We ran hybrid DFT (HSE06) on AlGaO3 in Pna2_1 and found that its calculated band gap is 5.37 eV. Measurements on AlGaO3 (alloy, R-3c) find a band gap of 6.45 eV (film, XPS energy-loss onset).
When Zr2Bi in I4/mmm is calculated with r2SCAN+rVV10, the calculated band gap is 0.00 eV.
We ran PBE0 on Ba31O30(OH)Br in P1 and found that its calculated band gap is 4.22 eV.
When Li2GeO3 in C2/c is calculated with evGW0, the calculated band gap is 7.94 eV. When Li2GeO3 (phase not stated) is measured, the optical gap is 6.0 eV (approximate value, photoluminescence).
We ran r2SCAN+rVV10 on Sc2LiKTe4 in R-3m and found that its calculated band gap is 0.94 eV.
When Ti2AgLaO6 in R32 is calculated with hybrid DFT (HSE06), the calculated band gap is 2.96 eV.
We ran G₀W₀@HSE06 with spin-orbit coupling on Mo7Bi8Se14S12 in P3 (start: HSE06) and found that its calculated band gap is 0.38 eV.
When Bi16NiPtTi14O56 in C2 is calculated with hybrid DFT (HSE06), the calculated band gap is 1.84 eV.
When Al7In3Sb10 in Cm is calculated with r2SCAN+rVV10, the calculated band gap is 1.12 eV.
We ran hybrid DFT (HSE06) on HgBe7Po4Te4 in C2 and found that its calculated band gap is 2.29 eV.
When chalcopyrite ZnSiP2 in I-42d is calculated with hybrid DFT (HSE06), the calculated band gap is 1.99 eV. Measurements on it find a band gap of 2.14 eV (124 K, pseudodirect or indirect, weak, E perpendicular to c, possibly defect-related, absorption).
We ran DFT (r2SCAN) on Be2SiS2Cl4 in Ibam and found that its calculated band gap is 3.87 eV.
We ran DFT (r2SCAN) on Pt3NiCo2 in C2/m and found that its calculated band gap is 0.00 eV.
We ran hybrid DFT (HSE06) on CuSr2SIF2 in P4/nmm and found that its calculated band gap is 3.02 eV.
We ran DFT (r2SCAN) on MoNb3N6 in Pmc2_1 and found that its calculated band gap is 0.00 eV.
When lithium niobate-type ZnGeO3 is calculated with hybrid DFT (HSE06), the calculated band gap is 3.68 eV.